First-principles data

With DFT (PBEsol), we obtain for Zr4C [#221] a bulk elastic modulus of 135 GPa.
With DFT (PBEsol), we obtain for BaScCoO6 [#149] a N(E) within ~0.2 eV of EF of 0.581 states/eV per atom, a spin polarization P close to the Fermi level of -99.76 % and a maximum local spin moment of 1.538 Bohr magnetons.
With MACE-MPA-0 (machine-learned potential), we obtain for HgCd6Te7 [#119] a C44 of 17.82 GPa, a polycrystalline Poisson's ratio ν (Hill average) of 0.338, a longitudinal wave speed cL in a polycrystal of 2.956 km/s, a transverse elastic wave velocity in the polycrystal of 1.462 km/s and a Debye temperature (elastic) of 146.8 K.
With HLE17, we obtain for ordered Ga0.4Al0.6As0.2Sb0.8 [#8] ([010] axis strained by +2%, remaining dimensions unchanged) a conduction-band effective mass of 0.05 mₑ.
With HSE06 hybrid DFT, we obtain for RbKCu2C4 [P-4m2] a theoretical direct band gap of 3.283 eV.
Calculations on Tl3ClBr2 [#164] with SevenNet-l3i5 (machine-learned potential) yield a volume per atom of 37.2 Å³/atom.
With r2SCAN meta-GGA, we obtain for HgZn3Se4 [P-4m2] (remark: without LO-TO splitting) a maximum zone-center phonon frequency (no LO-TO splitting) of 228 cm^-1.
Calculations on LuCu2Al3 [#191] with DFT (PBEsol) yield a heat of formation of -0.39 eV/atom.
With DFT (PBEsol), we obtain for ThCu2P2 [#164] a volume per atom of 17.5 Å³/atom. Experimentally, ThCu2P2 (P-3m1) has a volume of 18.18 Å³/atom (diffraction).
Calculations on NiAu8 [I4/mmm] (+2% uniaxial strain along [100]) with r2SCAN meta-GGA yield a theoretical bandgap of 0.00 eV.
Calculations on Sc3CP [#63] with BLYP yield a N(E) within ~0.2 eV of EF of 0.885 states/eV per atom.
Calculations on MgRuIrSn [#216] with HSE06 hybrid DFT yield a theoretical bandgap of 0.00 eV.
With DFT (PBEsol), we obtain for Ti2BN [Cmcm] (+3% uniaxial strain along [010]) a N(E) within ~0.2 eV of EF of 0.377 states/eV per atom, an energy difference ΔE with respect to the unstrained lattice of 8.395 meV/atom and a σ (uniaxial, tension positive) of 8.781 GPa.
With DFT (PBEsol), we obtain for Ca2SrAl2As4 [#12] (sheared by +4.5% between the [001] and [010] axes) (remark: doubtful: the gap is so narrow that the bands may be crossed or inverted) a theoretical direct band gap of 0.146 eV.
With SevenNet-l3i5 (machine-learned potential), we obtain for BaSr2AlO4F [#140] (under biaxial strain of -1.6% in the (110) plane) a volume per atom of 15.0 Å³/atom.
Calculations on Al4N2PSb [#38] with TM yield a N(E) within ~0.2 eV of EF of 0.253 states/eV per atom.
Calculations on C26H12S8 [#2] with rVV10 yield a theoretical direct band gap of 1.402 eV.
Calculations on ordered Sc2GeTe0.25Se0.75 [#166] with DFT (PBEsol) yield a shear modulus (VRH average) of 43.88 GPa, a Young's modulus (Voigt–Reuss–Hill average) of 111.2 GPa, a C11 of 130.7 GPa, a C12 of 49.08 GPa, a C13 of 57.87 GPa and a C33 of 125.8 GPa.
Calculations on Sr2Sc2O5 [#123] with DFT (PBEsol) yield a conduction-band effective mass of 0.74 mₑ.
With PET-MAD-S 1.6+D3(BJ) (machine-learned potential), we obtain for C28H12F4N4O2S2 [#2] (at 3 gigapascals) a lowest zone-center optical phonon frequency (negative if imaginary) of 61.49 cm^-1.
With r2SCAN meta-GGA, we obtain for Cu2SnSiP4 [Ama2] a D_calc of 4.289 g/cm^3, an avg. NN distance rNN of 2.276 Å, a lattice constant a of 7.509 Å, a b of 7.655 Å and a c-axis length of 10.72 Å.
With DFT (PBEsol), we obtain for Ba4Hf3O10 [I4/mmm] (-3% uniaxial strain along [001]) a conduction-band effective mass of 0.48 mₑ.
Calculations on Ta2NbRu3 [#123] with DFT (PBEsol) yield a volume per atom of 15.6 Å³/atom.
With r2SCAN meta-GGA, we obtain for AgCuAl2Te4 [#82] a volume per atom of 29.0 Å³/atom.